Computed values

Task: estimate the PET-OMat-S (machine-learned potential) result for Pt2Ni3Ge2Si3 [P3m1] (at p = 6 GPa).
Answer: atomic volume 14.8 Å^3/atom

Q: What does DFT (LDA) give for LiNbO3-type TiFeO3 (remark: not the ground state)?
A: The calculated Eg is 0.00 eV.

Task: estimate the LAK result for MgZnGeSb2 [P-6m2] (at p = 1.5 GPa).
Answer: electronic density of states near the Fermi level (within about 0.2 eV) 0.334 states/eV per atom

Q: What does DFT (PBE) give for Ir3NiSi4 [R3]?
A: The atomic volume is 13.1 Å^3/atom.

Q: What does HSE06@PBE give for B1 CsBr?
A: The calculated Eg is 5.44 eV.
As measured, CsBr (Pm-3m) has a band gap of 7.3 eV.

Task: estimate the DFT (r2SCAN) result for D019 Mn3Ga [P63/mmc] (on the lattice of Mn3Sn).
Answer: electronic density of states near the Fermi level (within about 0.2 eV) 0.824 states/eV per atom, spin polarization near the Fermi level -51.93 % and maximum atom-resolved spin moment 3.481 Bohr magnetons
When unstrained Mn3Ga (D0_19, P63/mmc) is measured, the ordered moment is 2.4 μB (for Mn).

Task: estimate the DFT (PBE) result for PdNiSi2 [P21/m].
Answer: ΔHf -0.50 eV atom⁻¹

Q: What does DFT (PBE) give for In2GaAlSe6 [Cm]?
A: The average distance from the Se site to the atoms in its nearest-neighbour shell is 2.679 Å.

Task: estimate the DFT (PBE) result for NbTiAl10 [P312].
Answer: ΔHf -0.20 eV atom⁻¹

Task: estimate the DFT (LDA) result for B3 ZnO (strained +3.6% in shear between [001] and [110]) (remark: without LO-TO splitting).
Answer: highest optical phonon frequency at Γ 406 cm⁻¹
In the lab, unstrained ZnO (P63mc) shows a highest zone-centre phonon of 551.7 cm⁻¹ (single crystal, 10 K, inelastic neutron scattering).

Q: What does PET-OMat-S (machine-learned potential) give for AlB3Sb4 [P-6m2] (remark: doubtful: it includes the strain energy of another functional's geometry)?
A: The ΔHf is 0.98 eV atom⁻¹.

Q: What does DFT (PBE) give for Ba3Ti2SnO9 [Cmmm] (biaxially strained by +1% in the (001) plane) (remark: doubtful)?
A: The electron band mass is 1.56 m0.

Q: What does DFT (PBEsol) give for LuInAl2As4 [P4/mmm] (lattice parameters set to ScInAl2As4 values)?
A: The electronic density of states near the Fermi level (within about 0.2 eV) is 0.297 states/eV per atom.

Q: What does DFT (LDA) give for In3GaO6 [R3] (remark: doubtful: it includes the strain energy of another functional's geometry)?
A: The ΔHf is -1.91 eV atom⁻¹.

Task: estimate the PBE+D3(BJ) result for tetragonal perovskite PbVO3 (ferromagnetic (001) sheets with alternating magnetization) (remark: doubtful).
Answer: ΔE with respect to the FM-initialized state 11.88 meV per V atom

Q: What does SCAN give for rock-salt InN [Fm-3m]?
A: The atomic volume is 12.6 Å^3/atom.
When InN (P63mc) is measured, the volume is 15.39 Å³/atom (diffraction).

Q: What does DFT (PBE) give for TeSe2 [P4_32_12] (ε_biax = +2% in the (110) plane, all other strains zero)?
A: The hole effective mass (harmonic mean over directions) is 0.509 m0, the E_strained − E_unstrained is 1.824 meV per atom and the average in-plane normal stress (+ tensile, − compressive) is 0.637 GPa.

Q: What does DFT (PBE) give for CSi3 [P2_1/m]?
A: The calculated Eg is 0.00 eV.

Task: estimate the DFT (PBEsol) result for GaSc5N6 [Amm2] (biaxially strained by -1% in the (001) plane).
Answer: electron band mass 0.46 m0

Q: What does DFT (PBE) give for GaAlP2 [P3m1] (under uniaxial strain of +2% in the [1-100] direction, other dimensions fixed)?
A: The E_strained − E_unstrained is 3.834 meV per atom and the axial stress under uniaxial loading (tensile positive) is 2.890 GPa.

Task: estimate the MACE-MPA-0+D3(BJ) (machine-learned potential) result for HfZr3O8 [R-3m] (at p = 5 GPa).
Answer: atomic volume 10.9 Å^3/atom

Task: estimate the DFT (r2SCAN) result for a sheet of Ge2NBr.
Answer: calculated Eg 1.11 eV

Q: What does DFT (PBE) give for InGaAl2O6 [R3] (under uniaxial strain of +1.6% in the [0001] direction, other dimensions fixed)?
A: The avg. NN distance rNN is 1.937 Å, the minimum first-shell coordination distance d_min of Ga is 1.956 Å and the maximum distance from Ga to its first-shell neighbors is 2.205 Å.

Task: estimate the DFT (PBEsol) result for LuAgSe2 [P2_12_12_1].
Answer: atomic volume 22.9 Å^3/atom

Q: What does PBE+U give for Cs2SrV4O12 [P4/mmm]?
A: The maximum atom-resolved spin moment is 0.000 Bohr magnetons.

Task: estimate the PET-OMat-S (machine-learned potential) result for Li2CoGeO4 [P2/m] ([010] axis strained uniaxially by +2%).
Answer: atomic volume 9.2 Å^3/atom

Task: estimate the DFT (PBE) result for SrPbZr2O6 [I-42m] (biaxially strained by +1.5% in the (001) plane).
Answer: hole effective mass (harmonic mean over directions) 1.675 m0

Q: What does GFN1-xTB (tight binding) give for WMo3S8 [Imm2]?
A: The electron band mass is 0.84 m0.

Q: What does DFT (r2SCAN) give for B2 IrAl [Pm-3m]?
A: The average vF is 5.043 10⁵ m/s and the melting point is 2591 K.
In the lab, it shows a melting point of 2393 K (phase-diagram study by thermal analysis).

Q: What does hybrid DFT (HSE06) give for ScSbSe2Te [R3m]?
A: The calculated smallest valence-to-conduction band gap at the same k-point is 1.031 eV.

Task: estimate the SCAN result for a sheet of In4Se3S (in-plane strain: +2.4%, biaxial).
Answer: hole effective mass (harmonic mean over directions) 3.569 m0

Task: estimate the PET-OMAD-S (machine-learned potential) result for ZrMoN2 [P3m1].
Answer: elastic constant C44 180.1 GPa, Poisson's ratio (Hill) 0.268, longitudinal sound velocity vl (polycrystalline) 7.697 km/s, polycrystalline transverse sound velocity 4.332 km/s and Debye temperature derived from elastic moduli 647.9 K